At the r2SCAN level, a sheet of YVS6 (Pm) (2 layers) shows a density of states within about 0.2 eV of the Fermi energy of 0.271 states/eV per atom. At the PBEsol level, a (110) slab of strontiofluorite (strontium difluoride) (t_film = 14.3 Å) shows an average nearest-neighbor distance of 2.454 Å, a geometric slab thickness excluding atomic radii of 12.21 Å and a minimum nearest-neighbour distance of 2.392 Å. According to PBE, the (010) surface of B3AlP2As2 (Cm) (3.4 Å film) has a CBM depth below vacuum of 4.12 eV. At the optB88-vdW level, ordered In₀.₅Ga₀.₅Se (R3m) shows a direction-averaged hole mass mh (harmonic mean) of 0.110 m_0. According to rev-vdW-DF2, TaNb₂CN₂ (Immm) has a density of states within about 0.2 eV of the Fermi energy of 0.436 states/eV per atom. At the PBE level, ordered Ga₀.₂Al₀.₈N (R3m) shows a formation energy from the elements of -1.20 eV atom⁻¹. According to LDA, a (100) slab of titanium orthosilicate (Cmmm) (t_film = 12.6 Å) has a CBM depth below vacuum of 6.79 eV. At the PBEsol+U level, a (100) slab of WTiO₄ (I4̄m2) (t_film = 3.9 Å) shows a density of states within about 0.2 eV of the Fermi energy of 0.470 states/eV per atom. At the PBEsol level, a (001) slab of PdPtTe₂ (C2/m) (t_film = 20.3 Å) shows a calculated band-gap energy of 0.00 eV. At the WC level, the (010) surface of TiW (Cmmm) (9.0 Å film) shows a work function φ of 4.74 eV. According to PBE, a (112̄0) slab of InBP₂ (P3m1) (t_film = 7.3 Å) has an E_surf of 0.02 J m⁻². According to PET-OMat-S (machine-learned potential), the (110) surface of HfNiSi (F-43m) (8.1 Å film) has an E_surf of 2.22 J m⁻². According to PBE, Al₂InN₃ (Cmc2₁) has an atomic volume of 12.2 Å3/atom. According to PBE, Ni₃CuSn₂ (P6̄m2) has an atomic volume of 14.5 Å3/atom. According to WC, Hf2ZrAl (Pmm2) has a density of states within about 0.4 eV of the Fermi energy of 0.920 states/eV per atom. At the WC level, a 2D sheet of SnPb₃TeSSe₂ (remark: doubtful: it includes the strain energy of another functional's geometry) shows an E_mix (reference: SnPb₃S₂Se₂ and SnPb₃Te₂Se₂ sheets of the same type) of -8.998 meV/atom. According to r2SCAN, ZrTiSi2 (P21/m) has a formation energy from the elements of -0.86 eV atom⁻¹. According to AM05, Cu12AlZnBi2 (P-6m2) has a density of states within about 0.4 eV of the Fermi energy of 0.313 states/eV per atom. According to PBE+D3(BJ), a 2D sheet of ordered InTe₀.₅Se₀.₂₅S₀.₂₅ (Pm) (2-layer stack) has a CBM depth below vacuum of 4.37 eV. According to PBE, Ge substituting for Tl (site 5 of 5) in Li6CdTl5 (P3m1) (1 in 15) has a density of states within about 0.4 eV of the Fermi energy of 0.362 states/eV per atom. According to r²SCAN+D3(BJ), antimony replacing tin (Sb_Sn) (site 3 of 3) in HfSn₃S₈ (Cm) (on 1 of 6 sublattice sites) has a ΔE_sub of 1.14 eV. According to PBE, CrB-type calcium monosilicide has a formation energy from the elements of -0.55 eV atom⁻¹. In experiments on CaSi (Cmcm), the formation enthalpy is -99.2 kJ/mol, or -0.514 eV per atom (give or take 0.023, at 298 K, from vapour pressures by Knudsen effusion). According to PBEsol, a (010) slab of diniobium pentoxide (Pmmn) (t_film = 6.4 Å) has a calculated band-gap energy of 1.78 eV. Experimentally, bulk Nb2O5 (amorphous) has a band gap of 3.4 eV. According to PBEsol, a neutral Se interstitial in Sn2SeTe (R-3m) (28-atom cell, from the pure elements) (remark: doubtful) has an E_f of 1.63 eV. According to PBE, a sheet of GeS has an a of 3.670 Å, a b-axis lattice constant of 4.415 Å and a thickness between the outermost atoms of 2.553 Å. According to PBEsol, magnesium replacing silver (Mg_Ag) in AgTa₂Sb₃ (P4̄m2) (on 1 of 4 sublattice sites) has a density of states within about 0.4 eV of the Fermi energy of 0.481 states/eV per atom. According to r²SCAN+D3(BJ), CdI2-type magnesium diiodide (P3̄m1) has a direction-averaged hole mass mh (harmonic mean) of 0.750 m_0. According to PBE, Ag₃TeS₃Cl (R3m) has a mass per unit volume of 4.691 g/cm³, an average nearest-neighbor distance of 2.494 Å, an a of 7.888 Å, a c lattice constant of 11.48 Å and an average distance between Ag and its 4 nearest neighbours of 2.590 Å. At the PBE level, sodium metatantalate (R3c) shows a formation energy from the elements of -2.65 eV atom⁻¹. Measurements on NaTaO3 (orthorhombic perovskite, Pnma) find a formation enthalpy of -1378 kJ/mol (powder, 298 K, oxide melt solution calorimetry with thermochemical cycle). At the LDA level, a 2D sheet of MoSeTe (remark: doubtful) shows a CBM depth below vacuum of 3.62 eV. At the revPBE+D3(BJ) level, the (11-20) surface of In3GaN3As (P3m1) (8.9 Å film) shows a calculated band-gap energy of 0.00 eV. According to r2SCAN, ordered InAl₀.₅Ga₀.₅O₃ (R3) (remark: doubtful) has a direction-averaged hole mass mh (harmonic mean) of 1.740 m_0.